DFT results

Task: estimate the SevenNet-l3i5 (machine-learned potential) result for Au12Pb3Sb (Fmm2).
Answer: average volume per atom 22 Å³ per atom

Q: What does r2SCAN+D3(BJ) give for GaAlSe2 (P-6m2)?
A: The average volume per atom is 25 Å³ per atom.

Task: estimate the r²SCAN result for rhombohedral MnNa2O6Te (R3, rhombohedral) (ferromagnetic order).
Answer: average volume per atom 12 Å³ per atom

Task: estimate the GGA-PBEsol result for tetragonal Mo2Pt2W (I4mm, tetragonal).
Answer: average volume per atom 15 Å³ per atom

Task: estimate the r²SCAN result for Nb5CoRu5Pt (Imm2).
Answer: average volume per atom 15 Å³ per atom

Q: What does DFT-LDA give for orthorhombic O10PSb2Ta (Fmmm, orthorhombic) (pressurized to 8 GPa)?
A: The average volume per atom is 11 Å³ per atom.

Q: What does MACE-MPA-0 (machine-learned potential) give for orthorhombic Al3Ir2Pt (Cmmm, orthorhombic)?
A: The average volume per atom is 14 Å³ per atom.

Q: What does r²SCAN give for orthorhombic RuTa4W3 (Fmmm, orthorhombic)?
A: The average volume per atom is 17 Å³ per atom.

Q: What does CHGNet 0.3.0 (machine-learned potential) give for C14 TiCr2 (P63/mmc) (-0.75% biaxial strain in the (10-10) plane)?
A: The average volume per atom is 13 Å³ per atom.
In the lab, unstrained TiCr2 (P63/mmc) shows a volume of 14.05 Å³/atom (diffraction).

Q: What does GGA-PBEsol give for Ti7Sn4 (R-3m)?
A: The average volume per atom is 18 Å³ per atom.

Task: estimate the PET-OMAD-S (machine-learned potential) result for rhombohedral C5Hf2Nb2W (R-3m, rhombohedral).
Answer: average volume per atom 11 Å³ per atom

Q: What does GGA-PBEsol give for cubic CoNi (Pm-3m, cubic)?
A: The average volume per atom is 11 Å³ per atom.

Task: estimate the GGA-PBEsol result for InPSTe2 (Imm2) (at 2 GPa).
Answer: average volume per atom 24 Å³ per atom

Q: What does GGA-PBEsol give for tetragonal SiTiV (P4/nmm, tetragonal)?
A: The average volume per atom is 14 Å³ per atom.

Task: estimate the r²SCAN result for tetragonal Ba3Lu2S6 (I4/mmm, tetragonal).
Answer: average volume per atom 29 Å³ per atom

Q: What does GGA-PBEsol give for orthorhombic BC3Nb3 (Imm2, orthorhombic)?
A: The average volume per atom is 10 Å³ per atom.

Q: What does r²SCAN give for trigonal Bi2O6U (P-3m1, trigonal) (biaxially strained by +3% in the (0001) plane)?
A: The average volume per atom is 14 Å³ per atom.

Task: estimate the GGA-PBEsol result for orthorhombic Ir3Ta (Pmmn, orthorhombic).
Answer: average volume per atom 15 Å³ per atom
As measured, Ir3Ta (Pm-3m) has a volume of 14.67 Å³/atom (diffraction).

Q: What does r2SCAN+D4 give for orthorhombic N6OP4 (Pnnm, orthorhombic)?
A: The average volume per atom is 13 Å³ per atom.

Task: estimate the GGA-PBEsol result for CdHg2Se3 (F222).
Answer: average volume per atom 23 Å³ per atom

Task: estimate the GGA-PBEsol result for rhombohedral HfSe3Zn (R-3, rhombohedral) (pressurized to 6 GPa).
Answer: average volume per atom 21 Å³ per atom

Task: estimate the GGA-PBEsol result for rhombohedral Al5In2P3Sb4 (R3m, rhombohedral).
Answer: average volume per atom 27 Å³ per atom

Task: estimate the GFN1-xTB (tight binding) result for Al8PAs5Sb2 (R3m).
Answer: average volume per atom 22 Å³ per atom

Q: What does DFT-LDA give for cubic Al3S4 (P-43m, cubic)?
A: The average volume per atom is 19 Å³ per atom.

Q: What does r²SCAN give for Pb2HfNbO6 (Fm-3m)?
A: The average volume per atom is 14 Å³ per atom.

Task: estimate the SevenNet-0 (machine-learned potential) result for scheelite-type yttrium vanadate (-3% strain applied along the [001] axis).
Answer: average volume per atom 12 Å³ per atom
Experiment gives unstrained YVO4 (I41/amd) a volume of 13.28 Å³/atom (diffraction).

Q: What does TM give for cubic PdPt7 (Fm-3m, cubic)?
A: The average volume per atom is 15 Å³ per atom.

Task: estimate the SevenNet-l3i5 (machine-learned potential) result for Mg2Cd3ZnO6 (P2/m).
Answer: average volume per atom 12 Å³ per atom

Task: estimate the GGA-PBEsol result for InB2Al2P5 (C2221).
Answer: average volume per atom 17 Å³ per atom

Q: What does r²SCAN give for In2Ga2N3As (P3m1)?
A: The average volume per atom is 16 Å³ per atom.

Task: estimate the GGA-PBEsol result for CaSe (P63/mmc).
Answer: average volume per atom 26 Å³ per atom

Task: estimate the HSE03 result for monoclinic Co2Ni3Pt2 (C2/m, monoclinic) (+1.6% strain applied along the [010] axis).
Answer: average volume per atom 13 Å³ per atom